[PBE] Ta6Co6Ni in R-3m, #166: lattice parameter a = 4.878 Å, cell length c = 26.00 Å
[PBEsol] Mg2SiO4 in P-3m1, +2% uniaxial strain along [0001]: lattice parameter a = 5.920 Å, cell length c = 4.886 Å, mass density = 3.151 g/cm^3, avg. NN distance rNN = 1.782 Å, smallest first-neighbour distance of silicon = 1.634 Å, longest Si bond length in the first coordination shell = 1.666 Å; vs experimental value: unstrained Mg2SiO4 (forsterite (olivine type), Pnma): density = 3.2136 g/cm³ (298 K, X-ray density, X-ray diffraction)
[PBE] PdNi3 in Cmmm, #65, -0.5% strain applied along the [001] axis: lattice parameter a = 5.150 Å, length of lattice vector b = 7.226 Å, cell length c = 2.607 Å, mass density = 9.671 g/cm^3, avg. NN distance rNN = 2.573 Å, smallest first-neighbour distance of nickel = 2.573 Å
[PBEsol] cubic perovskite LaAlO3, under biaxial strain of +1.2% in the (111) plane: lattice parameter a = 3.794 Å, mass density = 6.503 g/cm^3, avg. NN distance rNN = 2.051 Å, smallest first-neighbour distance of oxygen = 1.897 Å, longest O bond length in the first coordination shell = 1.897 Å, strain perpendicular to the (111) plane = -0.566 %; vs experimental value: unstrained LaAlO3 (cubic, Pm-3m): a = 3.81 Å (high-temperature phase, above 435 C); unstrained LaAlO3 (pseudocubic perovskite, R-3c): density = 6.51 g/cm³ (single crystal, 298 K)
[LDA] ZrS2, sheet: lattice parameter a = 3.598 Å, avg. NN distance rNN = 2.528 Å, distance between the outermost atomic planes = 2.880 Å, smallest first-neighbour distance of zirconium = 2.528 Å, longest Zr bond length in the first coordination shell = 2.528 Å
[r²SCAN+rVV10] W2Mo2Te5SSe2 in Cm, +2.4% biaxial strain in the (100) plane: lattice parameter a = 27.97 Å, length of lattice vector b = 3.514 Å, cell length c = 6.079 Å, mass density = 7.899 g/cm^3, avg. NN distance rNN = 2.598 Å, smallest first-neighbour distance of tellurium = 2.720 Å
[LDA] InAlSb2 in P-4m2, #115, at 2 GPa: lattice parameter a = 4.377 Å, cell length c = 6.168 Å, mass density = 5.414 g/cm^3, avg. NN distance rNN = 2.650 Å, smallest first-neighbour distance of aluminum = 2.622 Å, longest Al bond length in the first coordination shell = 2.622 Å
[r2SCAN] Ba2LaCu3O7 in Pmmm, #47: lattice parameter a = 3.881 Å, length of lattice vector b = 3.926 Å, cell length c = 11.76 Å, mass density = 6.638 g/cm^3, avg. NN distance rNN = 2.105 Å, smallest first-neighbour distance of barium = 2.771 Å; vs experimental value: a = 3.897, b = 3.934, c = 11.791 Å (X-ray powder diffraction, on the paper's own axes)
[PBEsol] CoCu3Al5 in P2/m, at 2 GPa: lattice parameter a = 4.931 Å, length of lattice vector b = 4.020 Å, cell length c = 6.760 Å, mass density = 4.767 g/cm^3, avg. NN distance rNN = 2.370 Å, smallest first-neighbour distance of aluminum = 2.320 Å
[PBE] YSc6InN8 in Pmm2, #25, under biaxial strain of +1.5% in the (001) plane: lattice parameter a = 3.298 Å, length of lattice vector b = 4.677 Å, cell length c = 12.89 Å, mass density = 4.891 g/cm^3, avg. NN distance rNN = 2.272 Å, smallest first-neighbour distance of scandium = 2.231 Å
[PBE+D3(BJ)] Sn5O6 in P21/c, #14, -1% strain applied along the [001] axis: lattice parameter a = 13.45 Å, length of lattice vector b = 4.915 Å, cell length c = 5.804 Å, mass density = 5.973 g/cm^3, avg. NN distance rNN = 2.090 Å, smallest first-neighbour distance of tin = 2.084 Å
[PBE] InAlPAs in Pmm2, #25, at 0.5 GPa: lattice parameter a = 4.097 Å, length of lattice vector b = 4.127 Å, cell length c = 5.831 Å, mass density = 4.172 g/cm^3, avg. NN distance rNN = 2.470 Å, smallest first-neighbour distance of indium = 2.570 Å
[PBE] GeSi8C3 in Cm, #8, -1% strain applied along the [001] axis: lattice parameter a = 9.725 Å, length of lattice vector b = 3.417 Å, cell length c = 11.88 Å, mass density = 2.840 g/cm^3, avg. NN distance rNN = 1.958 Å, smallest first-neighbour distance of carbon = 1.604 Å
[PBEsol] delta′-Ti2N in I41/amd, +2% biaxial strain in the (001) plane: lattice parameter a = 4.190 Å, cell length c = 8.671 Å, mass density = 4.788 g/cm^3, avg. NN distance rNN = 2.017 Å, smallest first-neighbour distance of titanium = 2.017 Å, longest Ti bond length in the first coordination shell = 2.100 Å; vs experimental value: unstrained Ti2N (P42/mnm): density = 4.913 g/cm³ (X-ray density); unstrained Ti2N (α, tetragonal, I41/amd): a = 4.14, c = 8.805 Å
[PBE] Li4Sr in P63/mmc, -1.2% uniaxial strain along [0001]: lattice parameter a = 10.60 Å, cell length c = 8.409 Å, mass density = 1.404 g/cm^3, avg. NN distance rNN = 3.035 Å, smallest first-neighbour distance of strontium = 3.683 Å, longest Sr bond length in the first coordination shell = 4.365 Å
[PBE] W2MoN3 in Amm2, #38, under biaxial strain of +1.5% in the (010) plane: lattice parameter a = 2.931 Å, length of lattice vector b = 2.844 Å, cell length c = 15.16 Å, mass density = 13.29 g/cm^3, avg. NN distance rNN = 2.202 Å, smallest first-neighbour distance of nitrogen = 2.191 Å